{"compound": "CoSb3", "space_group": "Im-3", "method": "optB86b-vdW", "remark": "without LO-TO splitting", "highest Γ-point phonon frequency [cm⁻¹]": 265, "experiment": "highest zone-centre phonon = 275 cm⁻¹ (skutterudite, infrared-active Fu mode, far-infrared reflection)"}
{"compound": "rock-salt RbF", "space_group": "Fm-3m", "method": "PET-MAD, harmonic, on a structure that the potential relaxed and DFT didn't", "remark": "without LO-TO splitting", "highest Γ-point phonon frequency [cm⁻¹]": 161, "experiment": "highest zone-centre phonon = 156 cm⁻¹ (far-infrared reflection)"}